Calculated properties

At the MACE-MPA-0 (machine-learned potential) level, Ta2NiAs (#11) ((100) biaxial strain, ε = -1%) shows a volume of 15.1 Å³ per atom.

According to DFT (PBEsol), Co4Ga3Sn (P4/mmm) (+0.75% uniaxial strain along [100]) has a volume of 12.3 Å³ per atom.

According to HSEsol, Zr3SiP (#63) has a volume of 19.2 Å³ per atom.

At the DFT (r2SCAN) level, Pd2Co3Pt2Ni (#119) ((100) biaxial strain, ε = -0.75%) shows a volume of 13.2 Å³ per atom.

At the DFT (r2SCAN) level, WCo7 (Fm-3m) (+2% biaxial strain in the (001) plane) shows a volume of 11.3 Å³ per atom.

According to EAM (force field), Fe2Pd2Ni5 (#12) ((010) biaxial strain, ε = +3%) has a volume of 12.2 Å³ per atom.

According to PET-OMat-S (machine-learned potential), chalcopyrite CuBSe2 ((100) biaxial strain, ε = +0.5%) has a volume of 17.3 Å³ per atom.

In the lab, TaB (Cmcm) shows a volume of 11.21 Å³/atom (diffraction). According to PET-MAD-S 1.6 (machine-learned potential), CrB-type TaB has a volume of 11.2 Å³ per atom.

According to DFT (PBEsol), Co2Au10InSn3 (#8) (spin polarization neglected) has a volume of 17.6 Å³ per atom.

According to DFT-LDA, Cs6OSe2 (#164) (under 0.5 GPa) has a volume of 33.8 Å³ per atom.

In the lab, ZnSe (P63mc) shows a volume of 22.39 Å³/atom (diffraction). According to r2SCAN-L, wurtzite ZnSe (#186) has a volume of 22.9 Å³ per atom.

At the DFT (PBEsol) level, InY2Al4N7 (#160) shows a volume of 13.1 Å³ per atom.

At the EAM (force field) level, Pd4Ag5 (#12) ((001) biaxial strain, ε = +0.75%) shows a volume of 15.9 Å³ per atom.

According to DFT (PBEsol), Zr4Mg (C2/m) has a volume of 22.1 Å³ per atom.

At the DFT (r2SCAN) level, NiAgCuAl (#47) ((001) biaxial strain, ε = +3%) shows a volume of 13.4 Å³ per atom.

According to SevenNet-l3i5 (machine-learned potential), Cd4HgTe2Se3 (#8) has a volume of 32.7 Å³ per atom.

According to r2SCAN+rVV10, NaLi3Nb4O12 (#229) has a volume of 12.1 Å³ per atom.

In the lab, PbO (P4/nmm) shows a volume of 19.83 Å³/atom (295 K, diffraction). At the rVV10 level, α-PbO (P4/nmm) shows a volume of 19.3 Å³ per atom.

At the DFT (r2SCAN) level, Ru3CuGa4 (R-3m) (at 12 GPa) shows a volume of 12.7 Å³ per atom.

At the PET-OMAD-S (machine-learned potential) level, Ag3TlZrS4 (#215) shows a volume of 26.2 Å³ per atom.

At the DFT (PBEsol) level, Fe5Si7 (#107) ((001) biaxial strain, ε = -2%) shows a volume of 12.2 Å³ per atom.

According to CHGNet 0.3.0 (machine-learned potential), Ti6C5S (C2/m) has a volume of 11.1 Å³ per atom.

According to MACE-MPA-0 (machine-learned potential), MnCoPd2Cu8 (#107) has a volume of 12.7 Å³ per atom.

Measurements on C8H10N2O3 (Cc) at ambient pressure find a volume of 10.17 Å³/atom (223 K, diffraction). At the PET-OMat-S+D3(BJ) (machine-learned potential) level, C8H10N2O3 (#9) (under 4 GPa) shows a volume of 7.8 Å³ per atom.